Simulation summary

compound, symmetry, theory, remark, result, experiment
In3Ga2, P4/mbm, r2SCAN, -, average volume of indium atoms by Bader partitioning 25.1 Å³; average volume of gallium atoms by Bader partitioning 20.7 Å³, -
CrNb2Se4, "C2/m, monoclinic", r2SCAN, -, elastic modulus c11 142 GPa; elastic modulus c12 42.0 GPa; elastic modulus c13 35.1 GPa; elastic modulus c22 169 GPa; elastic modulus c23 50.6 GPa; elastic modulus c33 159 GPa, -
Zn3P2S8, "P-3m1, trigonal", r2SCAN, -, calculated Eg^dir 2.22 eV, Zn3P2S8 (P-4n2): band gap = 3.12 eV (optical)
La3NiPd3, "Imm2, orthorhombic", r2SCAN, -, volume 23.6 Å^3/atom, -
RbPmSe2, "R-3m, rhombohedral", r²SCAN+rVV10, 4f levels left out, calculated band gap 2.17 eV, -
MoRhSi, Pnma, r2SCAN, -, ωp 1.57 eV; root-mean-square Fermi velocity 2.33 ×10⁵ m/s; ρ0 × λ 49.2 ×10⁻¹⁶ Ω m²; min. plasma freq. 1.33 eV; max. plasma freq. 1.94 eV; product of bulk resistivity and mean free path (ρ0λ) along the optimal axis 34.7 ×10⁻¹⁶ Ω m², -
SrCaPt, "Pnma, orthorhombic", r2SCAN, -, volume 28.4 Å^3/atom, -
V4Cr3Fe, "P4/mmm, tetragonal", r2SCAN, -, imaginary part of the interband dielectric function at 3 eV 29; imaginary part of the interband dielectric function at 5 eV 10, -